Simulation summary

formula & symmetry & case & functional & remark & highest optical phonon frequency at Γ [cm^-1] & measured \\
\hline
In6NP4As & P3m1 & at 0.5 GPa & GFN1-xTB (tight binding) & without LO-TO splitting & 408 & - \\
Zn2PdLaCa & Imm2, No. 44 & +1.2% isotropic strain within the (100) plane & HSE06 & without LO-TO splitting & 212 & - \\
InScTe2 & R-3m, No. 166 & - & r2SCAN & without LO-TO splitting & 236 & - \\
In2Ca2S5 & P-3m1, No. 164 & +0.8% isotropic strain within the (0001) plane & rVV10 & without LO-TO splitting & 388 & - \\
Si4As7N & R3 & - & PET-OMat-S (machine-learned potential) & without LO-TO splitting & 472 & - \\
PdNb2 & I4/mcm, No. 140 & -2.4% (001) biaxial strain, out-of-plane dimension fixed & PBEsol & without LO-TO splitting & 315 & - \\
GaYCu2S4 & I-4, No. 82 & constrained to the Cu2InGaS4 lattice & MACE-MPA-0 (machine-learned potential) & without LO-TO splitting & 329 & - \\
wurtzite gallium(III) nitride & P63mc, No. 186 & - & r2SCAN & without LO-TO splitting & 696 & highest zone-centre phonon = 692 cm⁻¹ (300 K, inelastic x-ray scattering) \\
CuAu-ordered copper aluminium diselenide & - & - & rVV10 & without LO-TO splitting & 353 & - \\
PtZr2H2 & I4/mmm, No. 139 & - & SevenNet-0 (machine-learned potential) & without LO-TO splitting & 1078 & - \\
V2ZnN & R-3m & - & PET-OMat-S (machine-learned potential) & without LO-TO splitting & 612 & - \\
InCl (indium monochloride) & Cmcm, No. 63 & +1.5% isotropic strain within the (001) plane & PBEsol & without LO-TO splitting & 128 & - \\
delafossite CoPdO2 & - & +0.5% axial strain in the [0001] direction & PET-OMat-S (machine-learned potential) & without LO-TO splitting & 673 & unstrained CoPdO2 (delafossite, R-3m): highest zone-centre phonon = 730 cm⁻¹ (single crystal) \\
wolframite-type ScTaO4 & P2/c & - & SevenNet-0 (machine-learned potential) & without LO-TO splitting & 786 & - \\
L12-ordered PtFe3 & - & +3% isotropic strain within the (111) plane & r2SCAN & without LO-TO splitting & 284 & - \\
MgCd2Zn3Te6 & Pmm2 & - & PET-OMAD-S+D3(BJ) (machine-learned potential) & without LO-TO splitting & 299 & - \\
CsSeO4 & P-1, No. 2 & - & r2SCAN & without LO-TO splitting & 951 & - \\
Al2Ga2InSb5 & Cm, No. 8 & - & PET-OMat-S (machine-learned potential) & without LO-TO splitting & 301 & - \\
Ta3AlC2 & P63/mmc & +1% uniaxial strain along [0001] & PBEsol & without LO-TO splitting & 704 & - \\
Cd5STe4 & I-4, No. 82 & - & Stillinger-Weber (force field) & without LO-TO splitting & 335 & - \\
Hf3CO2 & Immm & - & r2SCAN & without LO-TO splitting & 713 & - \\
ZrBa2Li2S5 & C2/m, No. 12 & +0.5% isotropic strain within the (001) plane & PBEsol & without LO-TO splitting & 454 & - \\
GaAgMg2Te4 & I-42m, No. 121 & +1.5% axial strain in the [001] direction & HISS & without LO-TO splitting & 265 & - \\
V2TaSn & Cmcm & -2.25% biaxial strain in the (001) plane, other dimensions held & HSE06 & without LO-TO splitting & 318 & - \\